Within HSE06 defect energies in mass action, MoTe2, doped with 10^16.48 cm⁻³ Zr, grown at 800 °C with anion share 0.35 (remark: in holes, at the solubility limit) is found to have a log₁₀(doping limit/cm⁻³) of 18.49.
sulvanite-type Cu₃TaTe₄ (110) was studied in HSE06, with the vacuum from r²SCAN+rVV10, where its HSE06-calculated ionization energy (IE) equals 4.85 eV and its depth of the HSE06 conduction band minimum below the vacuum level equals 3.12 eV.
Ta3BeB5 (space group Amm2) was studied in DFT-r2SCAN, where its average volume per atom equals 9 Å³ per atom.
Within drift-diffusion with capture rates from HSE06-corrected PBE levels and PBE couplings, the Te–Sn pair in 2.7-µm-thick silicon with a doping concentration of 2×10¹⁴ cm⁻³ is found to have a log₁₀ Jd of -19.1 A/cm².
GaP:Zn ([Zn] = 10^18.5 cm⁻³, growth temperature 900 °C, anion share 0.5) was studied in HSE (33% exact exchange) defect calculations, where its acceptor binding energy equals 0.0474 eV.
Within DFT-r2SCAN, TaO(PO₄) (space group #15) is found to have a net magnetic moment μ of 0.0 μ_B/atom.
CaB2O4 (space group Pbcn) was studied in DFT-r2SCAN, where its average volume per atom equals 11 Å³ per atom. As measured, it has a volume of 10.98 Å³/atom (diffraction).
WReSiB (space group Pmmm) was studied in DFT-r2SCAN, where its E_form equals -0.3 eV/atom.
Within our DFT code (r²SCAN), as-grown Ge:Ga (Ga concentration 10^17.9 cm⁻³, growth at 750 °C) (remark: an upper limit) is found to have a log₁₀(compensating charge density/cm⁻³) of 12.
Within DFT-PBE, rocksalt InTe (311) is found to have a surface formation energy of 0.2 J m⁻².
Within DFT-r2SCAN, Sr3SiO5 (space group I4/mcm) is found to have a hydrogenic donor binding energy of 27.85 meV, an effective Bohr radius of a hydrogenic donor of 13.8 angstrom and a static permittivity εs in the screened Coulomb potential of a point charge of 18.7.
Within VASP (PBEsol with hybrid band edges), nitrogen-doped MgTe containing 10 mol% ZnTe, with a dopant concentration of 10^19.4 cm⁻³, after growth in 10^0 bar of hydrogen at 300 °C and anion share 0.7 is found to have a log₁₀ of the valence-band hole concentration in cm⁻³ of 11.52, a log₁₀(compensating charge density/cm⁻³) of 12.74 and a supersaturation (μ − μ_sat) of 0.569 eV.